Calculated properties

* beta-Ga2O3 (C2/m): PBEsol density 5.884 g/cm³, mean distance to the nearest neighbour 1.868 Å, lattice constant a 12.28 Å, lattice constant b 3.050 Å, lattice constant c 5.813 Å, β of the conventional cell 103.7 ° [measured: density 5.88 g/cm³ (β, X-ray density), a = 12.219, b = 3.04, c = 5.805 Å (monoclinic beta, ceramic, powder XRD, on the paper's own axes)]
* VWMoPd (P4mm), P4mm-ordered, unlike-pair fraction 29%: r2SCAN density 12.17 g/cm³, mean distance to the nearest neighbour 2.656 Å
* HfWS2Te2 (P3m1): r²SCAN+rVV10 density 7.938 g/cm³, mean distance to the nearest neighbour 2.584 Å, lattice constant a 3.590 Å, lattice constant c 12.78 Å, mean distance from the W site to its 6 nearest neighbours 2.603 Å
* Y3CoC4 (C2/m): r2SCAN density 5.371 g/cm³, mean distance to the nearest neighbour 1.828 Å, lattice constant a 16.10 Å, lattice constant b 3.577 Å, lattice constant c 4.062 Å, β of the conventional cell 99.02 °
* TaNb2S3Se3 (Cm): rev-vdW-DF2 density 6.243 g/cm³, mean distance to the nearest neighbour 2.511 Å, lattice constant a 12.65 Å, lattice constant b 3.386 Å, lattice constant c 9.993 Å, β of the conventional cell 119.6 °
* Zn3Y2O6 (R3m): r2SCAN density 5.172 g/cm³, mean distance to the nearest neighbour 2.021 Å, lattice constant a 3.539 Å, lattice constant c 41.73 Å, mean distance from the Zn site to its 4 nearest neighbours 2.061 Å
* V2MoPb (Ama2): r2SCAN density 10.45 g/cm³, mean distance to the nearest neighbour 2.583 Å, lattice constant a 5.033 Å, lattice constant b 7.072 Å, lattice constant c 7.234 Å, mean distance from the Pb site to its 12 nearest neighbours 2.828 Å
* Ti4MoCN2 (P-6m2): r2SCAN density 5.855 g/cm³, mean distance to the nearest neighbour 2.205 Å, lattice constant a 2.966 Å, lattice constant c 12.19 Å, mean distance from the Mo site to its 12 nearest neighbours 2.922 Å
* Ba2UZnO6 (Fm-3m): PBEsol density 7.699 g/cm³, mean distance to the nearest neighbour 2.250 Å, lattice constant a 8.347 Å, mean distance from the Zn site to its 6 nearest neighbours 2.102 Å [measured: a = 8.397 Å (experimental value quoted from Galasso)]
* Pt2NiAgTi8 (P2/m): PBEsol density 8.475 g/cm³, mean distance to the nearest neighbour 2.697 Å, lattice constant a 5.625 Å, lattice constant b 3.866 Å, lattice constant c 8.905 Å, β of the conventional cell 108.1 °
* ordered Nb3Al0.5Ga0.5 (Amm2): r2SCAN density 7.855 g/cm³, mean distance to the nearest neighbour 2.775 Å, lattice constant a 4.697 Å, lattice constant b 6.171 Å, lattice constant c 9.543 Å, mean distance from the Nb site to its 14 nearest neighbours 3.017 Å
* HgMoF6 (P63/mmc): rev-vdW-DF2 density 4.639 g/cm³, mean distance to the nearest neighbour 2.031 Å, shortest distance from Mo to another atom 1.858 Å